Calculated properties

compound; symmetry; system; functional; remark; result; observed
stishovite (SiO₂); -; -; HSEsol; -; calculated band-gap energy 7.5 eV; optical gap = 8.75 eV (single crystal, 290 K, optical absorption threshold)
(0001)-oriented 4H-Ge surface; P6₃/mmc, #194; 13.3 Å film, hydrogen-capped; LDA; -; electron affinity 3.4 eV; -
trigonal SnSi₅C₄Ge₂; P3m1, #156; Al_Si defect (site 4 of 5), 1 in 15; PBEsol; -; density of states N(E) averaged over approximately EF ± 0.4 eV 0.133 states/eV per atom; -
Cs2PbCdCl6; P4/mmm; Se substituting for Cl (next to 1 Cd and 1 Pb), 1 in 24; HSE06@PBE; -; "net spin magnetisation per cell 1 Bohr magnetons; largest atomic spin magnetic moment 0.359 Bohr magnetons"; -
galena (PbS); Fm-3m; -; HSE06; -; calculated band-gap energy 0.8 eV; band gap = 0.41 eV (direct)
(112̄0)-oriented trigonal MgCd₂Te₃ surface; P3m1, #156; 9.3 Å film; PBE+D3(BJ); -; electron affinity 3.7 eV; -
orthorhombic SnGe₄; Imm2, #44; -; PBEsol; -; density of states N(E) averaged over approximately EF ± 0.4 eV 0.064 states/eV per atom; -
TiSi; -; thin (100)-oriented layer, about 7 Å thick, with Nb for the outermost Ti; r²SCAN; -; workfunction 3.8 eV; -
6H-CdI2; P3m1; sheet, 2 layers; LDA; -; energy of cleavage 0.1 J/m²; -
(112̄0)-oriented rhombohedral GaAlN₂ surface; R3m, #160; 9.5 Å film; HSE06@PBE; -; IP 6.6 eV; -
tetragonal LiAl; I4₁/amd, #141; Ga_Li defect, under -0.75% of biaxial strain in the (001) plane, 1 in 16; PET-OMat-S (machine-learned potential); -; energy of substitution 0.7 eV; -
(101̄0)-oriented rhombohedral RhCo surface; R3̄m, #166; 6.1 Å film; PBE; -; net magnetization 1.3 μB per atom; -
CuAuSn; -; (001) film, about 13 Å thick; PBE; -; density of states N(E) averaged over approximately EF ± 0.2 eV 0.338 states/eV per atom; -
rhombohedral Zr₅Al₂C₃; R3̄m, #166; B_C defect (site 1 of 2), 1 in 9; PBEsol; doubtful: it relaxed to a cell whose proportions differ from the given one's by over 8%; energy of substitution 1.3 eV; -
Hg5Se2Te3; C2; -; PET-OMat-S+D3(BJ) (machine-learned potential); -; wavenumber of the lowest-lying optical phonon at the Brillouin zone centre (negative if imaginary) 20.26 cm⁻¹; -
wurtzite CdO; P63mc; (10-10) surface, 12.4 Å film; PBE; doubtful: it includes the strain energy of another functional's geometry; E_surf 0.9 J/m²; CdO (Fm-3m): mean surface energy = 0.5 J/m² (rough surface enthalpy from heat of dissolution of powder, heat of solution calorimetry)
hexagonal WTiC₂; P6̄m2, #187; -; PBEsol; -; average volume per atom 12 Å³/atom; -
δ-GaSe; P63mc; sheet, 1 layer; PBE+D3(BJ); -; electron affinity 3.8 eV; GaSe (phase not stated): electron affinity = 3.35 eV
monoclinic Cd₄SeTe₃; Cm, #8; -; r²SCAN; -; calculated band-gap energy 0.9 eV; -
monoclinic InGa₄Sb₅; Cm, #8; -; PET-OMat-S (machine-learned potential); -; average volume per atom 31 Å³/atom; -
(112̄0)-oriented trigonal ScInGaN₃ surface; P3m1, #156; 9.5 Å film; PBEsol; -; electron affinity 4.4 eV; -
trigonal Ca₂AsCl; P3m1, #156; Cl_As⁰ defect, under +1.5% of biaxial strain in the (0001) plane (on the ordered crystal's own axes), 36-atom cell; PBE+D4; -; calculated occupied-unoccupied gap 0.018 eV; -
TlAs; F-43m; (110) surface, 6.7 Å film; PBE; -; "mean nearest-neighbour (NN) spacing 2.732 angstrom; film thickness (nucleus to nucleus) 4.967 angstrom; separation of the closest pair of atoms 2.715 angstrom"; -
tetragonal CoSn₂; I4/mcm, #140; Snᵢ⁰ defect, 24-atom cell; RPBE; -; density of states N(E) averaged over approximately EF ± 0.4 eV 0.517 states/eV per atom; -
(112̄0)-oriented rhombohedral ZnGeN₂ surface; R3m, #160; 9.5 Å film; LDA; doubtful: it includes the strain energy of another functional's geometry; E_surf 1.4 J/m²; -
monoclinic Hf₃TiS₈; P2/m, #10; two-dimensional (2D) nanosheet, 2 layers; rev-vdW-DF2; -; energy of cleavage 0.3 J/m²; -
V2RuFe; P4/mmm; (110) surface, 8.3 Å film; PBE; doubtful: it includes the strain energy of another functional's geometry; E_surf 2.6 J/m²; -
hexagonal Cr₃Co₃Ir₂; P6̄m2, #187; Mo_Co defect, 1 in 9; LDA; -; energy of substitution 0.3 eV; -
B2 CoFe; Pm3̄m, #221; -; PBEsol; -; net magnetization 2.3 μB per atom; saturation moment per atom = 2.5 μB (0 K)
(1 1 0)-oriented zincblende HgS surface; -; 16.7 Å film; PBEsol; -; E_surf 0.3 J/m²; -
(0001)-oriented hexagonal RbMo₃Te₃ surface; P6₃/m, #176; 11.4 Å film; PBEsol; -; "mean nearest-neighbour (NN) spacing 2.812 angstrom; film thickness (nucleus to nucleus) 9.345 angstrom; separation of the closest pair of atoms 2.455 angstrom"; -
(112̄0)-oriented rhombohedral In₂Ga₃As₄Sb surface; R3m, #160; 4.2 Å film; PBEsol; -; E_surf 0.5 J/m²; -